Simulation summary

PET-OMAD-S (machine-learned potential) gives Mg₂AgAu [P4/mmm, No. 123] a G_VRH of 30.29 GPa, a Young's modulus (Voigt–Reuss–Hill average) of 80.29 GPa, a frequency of the highest optical mode at Γ in the computed cell of 265.7 cm^-1, a Poisson's ratio νH in the Hill approximation of 0.326, a longitudinal acoustic velocity (polycrystalline average) of 3.727 km s⁻¹ and a transverse wave speed cT in a polycrystalline solid of 1.895 km s⁻¹.
When AlN (P63mc) is measured, the shear modulus is 130 GPa. When AlN (phase not stated) is measured, the Young's modulus is 320 GPa (298 K, sintered engineering ceramic, bending). PET-OMAD-S (machine-learned potential) predicts that AlN [F-43m] has a G_VRH of 114.9 GPa, a Young's modulus (Voigt–Reuss–Hill average) of 287.8 GPa, an elastic tensor component C11 of 283.2 GPa, an elastic tensor component C12 of 149.3 GPa, an elastic tensor component C44 of 164.9 GPa and a frequency of the highest optical mode at Γ in the computed cell of 696.4 cm^-1.
PET-OMAD-S (machine-learned potential) predicts that ScAu2Al [Fm-3m] has a G_VRH of 25.82 GPa, a Young's modulus (Voigt–Reuss–Hill average) of 72.22 GPa, an elastic tensor component C11 of 139.9 GPa, an elastic tensor component C12 of 107.7 GPa, an elastic tensor component C44 of 35.45 GPa and a Poisson's ratio νH in the Hill approximation of 0.398.
Measurements on NaF (Fm-3m) find a shear modulus of 31 GPa (rocksalt), a Young's modulus of 76 GPa, a C11 of 108.5 GPa (4.2 K), a C12 of 24.59 GPa (300 K) and a C44 of 28.1 GPa (cubic, single crystal, 298 K). PBE predicts that rock-salt NaF [Fm-3m] has a G_VRH of 30.04 GPa, a Young's modulus (Voigt–Reuss–Hill average) of 73.95 GPa, an elastic tensor component C11 of 93.19 GPa, an elastic tensor component C12 of 22.07 GPa and an elastic tensor component C44 of 26.84 GPa.
PET-OMAD-S (machine-learned potential) predicts that AuCuAl2 [P2/m] has a G_VRH of 49.67 GPa, a Young's modulus (Voigt–Reuss–Hill average) of 131.0 GPa, a Poisson's ratio νH in the Hill approximation of 0.319, a longitudinal acoustic velocity (polycrystalline average) of 4.595 km s⁻¹, a transverse wave speed cT in a polycrystalline solid of 2.371 km s⁻¹ and an elastic-constant Debye temperature TD of 322.1 K.
When unstrained ZnS (F-43m) is measured, the Young's modulus is 74 GPa (polycrystal, standard CVD). When unstrained ZnS (cubic, F-43m) is measured, the shear modulus is 33 GPa (293 K, polycrystal average from single-crystal data). When unstrained ZnS (sphalerite, F-43m) is measured, the Poisson's ratio is 0.29 (CVD material). When unstrained ZnS (β, F-43m) is measured, the longitudinal speed of sound is 5.51 km/s. PBEsol gives zinc blende ZnS [F4̄3m, No. 216] (-0.75% uniaxial strain parallel to [111]) a G_VRH of 34.51 GPa, a Young's modulus (Voigt–Reuss–Hill average) of 90.66 GPa, an energy relative to the unstrained structure of 0.550 meV atom⁻¹, a Poisson's ratio νH in the Hill approximation of 0.313 and a longitudinal acoustic velocity (polycrystalline average) of 5.475 km s⁻¹.
In experiments on unstrained MoB2 (phase not stated), the Young's modulus is 569 GPa. PET-MAD-S 1.6 (machine-learned potential) predicts that AlB2-type MoB₂ (fixed NbB₂ cell) has a G_VRH of 115.8 GPa, a Young's modulus (Voigt–Reuss–Hill average) of 280.2 GPa, an elastic tensor component C11 of 369.3 GPa, an elastic tensor component C12 of 44.66 GPa, an elastic tensor component C13 of 101.8 GPa and an elastic tensor component C33 of 227.7 GPa.
PET-OMat-S (machine-learned potential) gives D022 TaAl3 [I4/mmm] a G_VRH of 87.69 GPa, a Young's modulus (Voigt–Reuss–Hill average) of 214.9 GPa, an elastic tensor component C11 of 211.8 GPa, an elastic tensor component C12 of 106.2 GPa, an elastic tensor component C13 of 70.15 GPa and an elastic tensor component C33 of 256.6 GPa.
PBEsol predicts that TiCuAl [P3m1, No. 156] has a G_VRH of 46.39 GPa, a Young's modulus (Voigt–Reuss–Hill average) of 122.7 GPa, an elastic tensor component C11 of 179.8 GPa, an elastic tensor component C12 of 72.41 GPa, an elastic tensor component C13 of 74.12 GPa and an elastic tensor component C33 of 245.0 GPa.
PET-OMAD-S (machine-learned potential) gives CsCl-type ScAu a G_VRH of 39.21 GPa, a Young's modulus (Voigt–Reuss–Hill average) of 105.0 GPa, an elastic tensor component C11 of 142.0 GPa, an elastic tensor component C12 of 91.42 GPa, an elastic tensor component C44 of 52.60 GPa and a Poisson's ratio νH in the Hill approximation of 0.338.
PBEsol predicts that rock salt MgSe (under 4.5 GPa) has a G_VRH of 52.22 GPa, a Young's modulus (Voigt–Reuss–Hill average) of 129.5 GPa, an elastic tensor component C11 of 167.3 GPa, an elastic tensor component C12 of 40.78 GPa and an elastic tensor component C44 of 45.92 GPa.
PET-OMAD-S (machine-learned potential) gives Rb₂PdC₂ [P3̄m1, No. 164] a G_VRH of 14.29 GPa, a Young's modulus (Voigt–Reuss–Hill average) of 37.63 GPa, an elastic tensor component C11 of 34.98 GPa, an elastic tensor component C12 of 17.74 GPa, an elastic tensor component C13 of 10.49 GPa and an elastic tensor component C33 of 240.4 GPa.
PET-OMAD-S (machine-learned potential) predicts that NiAsSe [P2₁3, No. 198] has a G_VRH of 55.69 GPa, a Young's modulus (Voigt–Reuss–Hill average) of 143.3 GPa, an elastic tensor component C11 of 200.6 GPa, an elastic tensor component C12 of 67.58 GPa, an elastic tensor component C44 of 49.46 GPa and a Poisson's ratio νH in the Hill approximation of 0.287.
PET-OMAD-S (machine-learned potential) predicts that Ba₂Si [Pnma, No. 62] has a G_VRH of 13.46 GPa, a Young's modulus (Voigt–Reuss–Hill average) of 33.91 GPa, a Poisson's ratio νH in the Hill approximation of 0.260, a longitudinal acoustic velocity (polycrystalline average) of 2.994 km s⁻¹, a transverse wave speed cT in a polycrystalline solid of 1.705 km s⁻¹ and an elastic-constant Debye temperature TD of 170.6 K.
PBEsol gives MoWSi4 [Cmmm] a G_VRH of 195.6 GPa, a Young's modulus (Voigt–Reuss–Hill average) of 455.6 GPa, an intraband plasma frequency ωp (isotropic average) of 2.604 eV, a direction-averaged ρλ of 48.93 10⁻¹⁶ Ω m², a Poisson's ratio νH in the Hill approximation of 0.164 and a longitudinal acoustic velocity (polycrystalline average) of 7.730 km s⁻¹.
PET-OMAD-S (machine-learned potential) gives chernovite-(Y) (YAsO₄) a G_VRH of 56.69 GPa, a Young's modulus (Voigt–Reuss–Hill average) of 148.9 GPa, an elastic tensor component C11 of 232.2 GPa, an elastic tensor component C12 of 44.11 GPa, an elastic tensor component C13 of 90.85 GPa and an elastic tensor component C33 of 307.7 GPa.
Measurements on ZrNiSn (F-43m) find a shear modulus of 75.1 GPa (half-Heusler, isotropic polycrystal, printed as c44, RUS) and a Young's modulus of 187.7 GPa (half-Heusler, polycrystal, RUS). PBEsol gives half-Heusler ZrNiSn a G_VRH of 79.61 GPa, a Young's modulus (Voigt–Reuss–Hill average) of 199.5 GPa, an elastic tensor component C11 of 258.1 GPa, an elastic tensor component C12 of 72.99 GPa, an elastic tensor component C44 of 71.96 GPa and a frequency of the highest optical mode at Γ in the computed cell of 233.2 cm^-1.
PET-OMAD-S (machine-learned potential) gives InB₃P₄ [P4̄3m, No. 215] a G_VRH of 70.70 GPa, a Young's modulus (Voigt–Reuss–Hill average) of 178.5 GPa, a frequency of the highest optical mode at Γ in the computed cell of 655.5 cm^-1, an alloy formation enthalpy from the F4̄3m parent compounds InP and BP of 400.4 meV atom⁻¹, a Poisson's ratio νH in the Hill approximation of 0.263 and a Vickers hardness (empirical model) of 10.68 GPa.
Measurements on CsCl (CsCl type, Pm-3m) at ambient pressure find a shear modulus of 9.91 GPa (293 K, Hill average from single-crystal constants, ultrasonic pulse) and a C44 of 8.04 GPa (single crystal, 298 K). Measurements on CsCl (Pm-3m) at ambient pressure find a C12 of 9.2 GPa (single crystal, 293 K, ultrasonic). Measurements on CsCl (cesium chloride, Pm-3m) at ambient pressure find a C11 of 36.4 GPa. Measurements on CsCl (cubic, Pm-3m) at ambient pressure find a Young's modulus of 25 GPa (293 K, polycrystal average from single-crystal data). PBEsol predicts that alpha-CsCl [Pm3̄m, No. 221] (under 3 GPa) has a G_VRH of 17.81 GPa, a Young's modulus (Voigt–Reuss–Hill average) of 45.39 GPa, an elastic tensor component C11 of 54.55 GPa, an elastic tensor component C12 of 23.07 GPa and an elastic tensor component C44 of 19.33 GPa.
PET-MAD-S 1.6 (machine-learned potential) predicts that HfSiC₂ [P3m1, No. 156] has a G_VRH of 85.54 GPa, a Young's modulus (Voigt–Reuss–Hill average) of 219.4 GPa, an elastic tensor component C11 of 292.7 GPa, an elastic tensor component C12 of 102.0 GPa, an elastic tensor component C13 of 112.7 GPa and an elastic tensor component C33 of 274.2 GPa.
PBEsol gives ordered Cs₀.₂₅Li₀.₇₅F [Pm3̄m, No. 221] a G_VRH of 17.56 GPa, a Young's modulus (Voigt–Reuss–Hill average) of 45.65 GPa, a frequency of the highest optical mode at Γ in the computed cell of 398.6 cm^-1, a Poisson's ratio νH in the Hill approximation of 0.300, a longitudinal acoustic velocity (polycrystalline average) of 4.620 km s⁻¹ and a transverse wave speed cT in a polycrystalline solid of 2.471 km s⁻¹.
Experiment gives SrCl2 (fluorite, Fm-3m) a shear modulus of 16.1 GPa, a Poisson's ratio of 0.328 (300 K, Hill average from single-crystal constants, resonance), a longitudinal speed of sound of 4.152 km/s (single crystal, 300 K, isotropic Hill average from single-crystal elastic constants, ultrasonic pulse) and a transverse speed of sound of 2.173 km/s (single crystal, 298 K, isotropic Hill average from single-crystal elastic constants, Brillouin scattering). PBEsol gives SrCl2 [Pnnm] a G_VRH of 7.02 GPa, a Young's modulus (Voigt–Reuss–Hill average) of 17.47 GPa, a Poisson's ratio νH in the Hill approximation of 0.245, a longitudinal acoustic velocity (polycrystalline average) of 2.743 km s⁻¹ and a transverse wave speed cT in a polycrystalline solid of 1.593 km s⁻¹.
Measurements on Bi (R-3m) find a shear modulus of 12 GPa, a Young's modulus of 31.7 GPa (298 K), a C11 of 63.7 GPa (single crystal, 295 K), a C12 of 24.7 GPa (single crystal, 301 K, adiabatic), a C13 of 24.7 GPa (trigonal, single crystal, 298 K, adiabatic) and a C33 of 38.11 GPa (single crystal, ultrasonic pulse echo). PET-OMAD-S (machine-learned potential) predicts that rhombohedral Bi [R3̄m, No. 166] has a G_VRH of 14.36 GPa, a Young's modulus (Voigt–Reuss–Hill average) of 37.79 GPa, an elastic tensor component C11 of 61.83 GPa, an elastic tensor component C12 of 24.42 GPa, an elastic tensor component C13 of 25.77 GPa and an elastic tensor component C33 of 39.58 GPa.
PET-OMAD-S (machine-learned potential) predicts that CaZnSbF [P4/nmm] has a G_VRH of 22.48 GPa, a Young's modulus (Voigt–Reuss–Hill average) of 58.79 GPa, an elastic tensor component C11 of 108.0 GPa, an elastic tensor component C12 of 35.01 GPa, an elastic tensor component C13 of 32.38 GPa and an elastic tensor component C33 of 61.01 GPa.
PET-OMAD-S (machine-learned potential) predicts that GaB₃As₄ [P4̄3m, No. 215] has a G_VRH of 76.15 GPa, a Young's modulus (Voigt–Reuss–Hill average) of 186.1 GPa, a frequency of the highest optical mode at Γ in the computed cell of 646.2 cm^-1, an alloy formation enthalpy from the F4̄3m parent compounds GaAs and BAs of 164.0 meV atom⁻¹, a Poisson's ratio νH in the Hill approximation of 0.222 and a Vickers hardness (empirical model) of 11.50 GPa.
When SrFBr (P4/nmm) is measured, the C11 is 88.7 GPa and the C13 is 35 GPa. PBEsol predicts that matlockite-type SrFBr [P4/nmm] has a G_VRH of 23.59 GPa, a Young's modulus (Voigt–Reuss–Hill average) of 60.41 GPa, an elastic tensor component C11 of 83.87 GPa, an elastic tensor component C12 of 28.70 GPa and an elastic tensor component C13 of 36.18 GPa.
PBEsol predicts that MgSO4 [I-4] has a G_VRH of 7.77 GPa, a Young's modulus (Voigt–Reuss–Hill average) of 18.85 GPa, an elastic tensor component C11 of 28.08 GPa, an elastic tensor component C12 of -5.98 GPa and an elastic tensor component C13 of 8.67 GPa.
PET-OMat-S (machine-learned potential) predicts that TaNbC [P3m1] has a G_VRH of 101.5 GPa, a Young's modulus (Voigt–Reuss–Hill average) of 264.0 GPa, an elastic tensor component C11 of 401.6 GPa, an elastic tensor component C12 of 113.8 GPa, an elastic tensor component C13 of 132.7 GPa and an elastic tensor component C33 of 419.2 GPa.
In experiments on KBr (Fm-3m), the shear modulus is 7.86 GPa (NaCl structure, polycrystal, 298 K, Voigt-Reuss-Hill average of single-crystal constants, from single-crystal elastic constants), the Young's modulus is 26.9 GPa (cubic, single crystal), the C11 is 34.68 GPa (NaCl type, single crystal, 298 K, adiabatic), the C12 is 5.6 GPa (rocksalt) and the C44 is 5.1 GPa (NaCl structure, 298 K, adiabatic). PBE gives rock salt KBr [Fm3̄m, No. 225] a G_VRH of 7.53 GPa, a Young's modulus (Voigt–Reuss–Hill average) of 19.05 GPa, an elastic tensor component C11 of 30.46 GPa, an elastic tensor component C12 of 5.04 GPa and an elastic tensor component C44 of 5.23 GPa.
PBE+D3(BJ) predicts that 2H-SnS₂ (-1.6% equibiaxial strain in (0001)) has a G_VRH of 23.74 GPa, a Young's modulus (Voigt–Reuss–Hill average) of 59.26 GPa, an elastic tensor component C11 of 140.3 GPa, an elastic tensor component C12 of 38.06 GPa and an elastic tensor component C13 of 14.14 GPa.
PET-OMAD-S (machine-learned potential) gives HfZr3N4 [P-6m2] a G_VRH of 146.7 GPa, a Young's modulus (Voigt–Reuss–Hill average) of 363.0 GPa, an elastic tensor component C11 of 433.0 GPa, an elastic tensor component C12 of 145.9 GPa, an elastic tensor component C13 of 115.3 GPa and an elastic tensor component C33 of 453.1 GPa.
PET-OMAD-S (machine-learned potential) predicts that ordered Hf₀.₇₅Ti₀.₂₅C [Pm3̄m, No. 221] has a G_VRH of 158.2 GPa, a Young's modulus (Voigt–Reuss–Hill average) of 387.5 GPa, a frequency of the highest optical mode at Γ in the computed cell of 592.8 cm^-1, an alloy formation enthalpy from the Fm3̄m parent compounds TiC and HfC of 44.54 meV atom⁻¹, a Poisson's ratio νH in the Hill approximation of 0.225 and a longitudinal acoustic velocity (polycrystalline average) of 6.318 km s⁻¹.